{"compound": "C5H13O3P", "space_group": "P2_1/c, No. 14", "system": "under 2 GPa pressure", "method": "rVV10", "calculated smallest direct gap [eV]": 5.122}
{"compound": "C2H2N2S2", "space_group": "Pbca, No. 61", "system": "under 1.5 GPa pressure", "method": "HISS", "calculated smallest direct gap [eV]": 4.147}
{"compound": "silver gallium sulfide", "space_group": "P3m1, No. 156", "system": "under uniaxial strain of -1.5% in the [11-20] direction", "method": "DFT-HSE06", "calculated smallest direct gap [eV]": 1.650, "hole mass (harmonic mean over directions) [m_e]": 0.698, "energy relative to the unstrained cell [meV/atom]": -3.381, "uniaxial stress, positive in tension [GPa]": 1.800, "experiment": "unstrained AgGaS2 (chalcopyrite, I-42d): band gap 2.55 eV"}
{"compound": "SbInO3", "space_group": "Cm, No. 8", "method": "DSH", "calculated smallest direct gap [eV]": 5.777}
{"compound": "sodium pyrosilicate", "space_group": "P2/c, No. 13", "method": "evGW0@r²SCAN", "calculated smallest direct gap [eV]": 6.630}
{"compound": "LaYbSe2S", "space_group": "Cmc2_1, No. 36", "system": "+2.25% [010] uniaxial strain, lateral dimensions fixed", "method": "DFT-HSE06", "remark": "4f levels left out", "calculated smallest direct gap [eV]": 1.778, "energy relative to the unstrained cell [meV/atom]": 3.643, "uniaxial stress, positive in tension [GPa]": 2.042}
{"compound": "PbBi2O6", "space_group": "P-31m", "system": "at 7.5 GPa", "method": "HSE06@PBE", "calculated smallest direct gap [eV]": 1.499}
{"compound": "In3GaAl2As6", "space_group": "C222, No. 21", "method": "DFT-r2SCAN", "calculated smallest direct gap [eV]": 0.896}
{"compound": "La2SeH4", "space_group": "R-3m, No. 166", "method": "vdW-DF-C09", "calculated smallest direct gap [eV]": 1.996}
{"compound": "MgZn3S3Te", "space_group": "P3m1, No. 156", "system": "shear strain of +2.25% between the [0001] and [1-100] directions", "method": "DFT-HSE06", "calculated smallest direct gap [eV]": 1.322}
{"compound": "stannite-type Cu2HgSnS4", "method": "DFT-HSE06", "calculated smallest direct gap [eV]": 0.737, "experiment": "band gap 0.83 eV (powder, UV/Vis/NIR diffuse reflectance)"}
{"compound": "Sr3RhC3P2N", "space_group": "Pm, No. 6", "method": "mTASK", "calculated smallest direct gap [eV]": 0.731}
{"compound": "AlGaS2Se", "space_group": "Cmc2_1, No. 36", "system": "ε_biax = +1.6% in the (010) plane", "method": "DD-r²SCANH", "calculated smallest direct gap [eV]": 3.658}
{"compound": "ε-indium sulfide", "system": "under uniaxial strain of -0.75% in the [0001] direction", "method": "GLLB-SC", "calculated smallest direct gap [eV]": 1.843, "experiment": "unstrained In2S3 (β, I41/amd): smallest direct gap 2.03 eV (300 K, optical)"}
{"compound": "Cd8SeS3Te4", "space_group": "Pm, No. 6", "method": "DFT-HSE06", "calculated smallest direct gap [eV]": 0.867}
{"compound": "C4H4GaI3N2", "space_group": "P-1", "method": "MVS", "calculated smallest direct gap [eV]": 2.741}